First-principles data

Within r2SCAN meta-GGA, LiThRhPb (F-43m) is found to have a volume of 21 Å³ per atom. K6Pb (R-3) was studied in r2SCAN meta-GGA, where its volume equals 68 Å³ per atom. Ba$_2$Ca$_5$Ir$_3$N$_8$ (No. 99) was studied in r2SCAN meta-GGA, where its volume equals 18 Å³ per atom. Cu$_2$MoTe$_4$ (No. 121) was studied in r²SCAN+rVV10, where its volume equals 28 Å³ per atom. RbTaTe$_3$ (No. 194) was studied in HSEsol, where its volume equals 35 Å³ per atom. Within r2SCAN meta-GGA, K$_3$AgO$_2$ (No. 72) is found to have a volume of 20 Å³ per atom. When K3AgO2 (P212121) is measured, the volume is 21.24 Å³/atom (diffraction). Within r²SCAN+rVV10, Li3VS4 (P-43m) is found to have a volume of 25 Å³ per atom. K$_2$PdBi$_2$ (No. 63) was studied in DFT (PBE), where its volume equals 34 Å³ per atom.